PtNb$_2$S$_6$ (space group C2/m), +1.2% biaxial strain parallel to (001) | r2SCAN+D3(BJ) | lattice constant a 11.98 Å | lattice constant b 3.311 Å | lattice constant c 9.916 Å | density 5.395 g/cm³ | mean distance to the nearest neighbour 2.399 Å | shortest distance from Nb to its first shell of neighbours 2.485 Å
In$_3$BSb$_4$ (space group R-3m), pressure: 6 GPa | DFT (PBEsol) | lattice constant a 3.697 Å | lattice constant c 45.20 Å | density 7.843 g/cm³ | mean distance to the nearest neighbour 2.782 Å | mean distance from the Sb site to its first shell of neighbours 2.801 Å
beta′-TiCu$_4$ | DFT (r2SCAN) | lattice constant a 5.805 Å | lattice constant c 3.668 Å | density 8.116 g/cm³ | mean distance to the nearest neighbour 2.574 Å | shortest distance from Ti to its first shell of neighbours 2.600 Å | longest distance from Ti to its first shell of neighbours 2.600 Å; vs experiment: a = 5.84, c = 3.62 Å (α, D1a, MoNi4 type)
GaAlSb$_2$ (space group P-4m2), P-4m2 ordering, 22% unlike pairs | hybrid DFT (HSE06) | lattice constant a 4.351 Å | lattice constant c 18.46 Å | density 4.848 g/cm³ | mean distance to the nearest neighbour 2.664 Å
ordered Sn0.25Ge0.75S0.25Te0.25Se0.5 (space group Pm, monoclinic), Pm ordered phase, 62% dissimilar pairs | DFT (PBEsol) | lattice constant a 4.095 Å | lattice constant b 7.990 Å | lattice constant c 5.742 Å | density 5.783 g/cm³ | mean distance to the nearest neighbour 2.660 Å
C14H10 (space group P21), at 1 GPa | r2SCAN+D3(BJ) | lattice constant a 8.109 Å | lattice constant b 5.754 Å | density 1.405 g/cm³ | mean distance to the nearest neighbour 1.136 Å | shortest distance from H to its first shell of neighbours 1.079 Å | longest distance from H to its first shell of neighbours 1.084 Å; vs experiment: C14H10 (P21): a = 8.474, b = 6.172, c = 9.48 Å (299 K, X-ray diffraction, on the paper's own axes)
Rb$_2$NiF$_5$ (space group P4/mmm), ferromagnetic | DFT (r2SCAN) | lattice constant a 5.964 Å | lattice constant c 4.026 Å | density 3.764 g/cm³ | mean distance to the nearest neighbour 2.122 Å
Sr2TaNO3 (space group Immm), at 4 GPa | hybrid DFT (HSE06) | lattice constant a 3.972 Å | lattice constant b 4.021 Å | lattice constant c 12.53 Å | density 6.940 g/cm³ | mean distance to the nearest neighbour 2.124 Å | shortest distance from Sr to its first shell of neighbours 2.423 Å
NbCoGe (space group Pnma) | DFT (r2SCAN) | lattice constant a 6.312 Å | lattice constant b 3.727 Å | lattice constant c 7.099 Å | density 8.928 g/cm³ | mean distance to the nearest neighbour 2.441 Å
Mg4Zn4S7Se (space group P3m1) | hybrid DFT (HSE06) | lattice constant a 3.941 Å | lattice constant c 25.83 Å | density 3.165 g/cm³ | mean distance to the nearest neighbour 2.388 Å
LuCu$_2$O$_4$ (space group I4$_1$/a) | DFT (r2SCAN) | lattice constant a 5.576 Å | lattice constant c 9.509 Å | density 8.223 g/cm³ | mean distance to the nearest neighbour 1.940 Å | shortest distance from O to its first shell of neighbours 1.875 Å | longest distance from O to its first shell of neighbours 1.897 Å
Al$_7$As$_3$Sb$_4$ (space group R3m) | DFT (r2SCAN) | lattice constant a 4.220 Å | lattice constant c 72.47 Å | density 4.015 g/cm³ | mean distance to the nearest neighbour 2.550 Å